Simulation summary

B33 ZrNi by DFT (PBE) -> density of states within about 0.2 eV of the Fermi energy 0.712 states/eV per atom, mean magnitude of the group velocity on the Fermi surface 3.039 10⁵ m/s
β-InSe (P6$_3$/mmc), sheet, 1 ML by HSEsol -> theoretical electronic band gap 2.43 eV; vs experiment: bulk InSe (P63/mmc): band gap = 1.34 eV (single crystal, 17 K, optical absorption edge)
Ru$_2$Pt (R32), gold substitutional on ruthenium (AuRu) (next to 6 Pt and 6 Ru), 1/16 substitution by rSCAN -> density of states within about 0.4 eV of the Fermi energy 1.147 states/eV per atom
ordered Hg$_{0.5}$Zn$_{0.5}$Se(11$\bar{2}$0) slab (R3m), 8.5 Å slab by PBE+D3(BJ) -> ionization potential 5.59 eV
CdH$_2$O$_2$, fluorine substitutional on oxygen (FO) in a sheet, 1/14 substitution by HSE06+D3(BJ) (remark: doubtful) -> vacuum work function 1.66 eV
Cd$_5$ZnS$_3$Se$_3$ (P3m1), chlorine substitutional on sulfur (ClS) (next to 4 Cd), 1/9 substitution by DFT (PBE) (remark: doubtful: it includes the strain energy of another functional's geometry) -> substitutional energy 0.33 eV
Pb$_3$SeTe$_2$(1 1 0) slab (I4/mmm), 6.3 Å slab by AM05 -> EA 3.34 eV
ordered Hf$_{0.25}$Zr$_{0.5}$Ti$_{0.25}$O$_2$ (I$\bar{4}$2m), neutral zirconium vacancy (VZr), 24-atom simulation cell, with respect to the elemental phases by MACE-MPA-0+D3(BJ) (machine-learned potential) -> defect formation enthalpy ΔH$_f$ 15.86 eV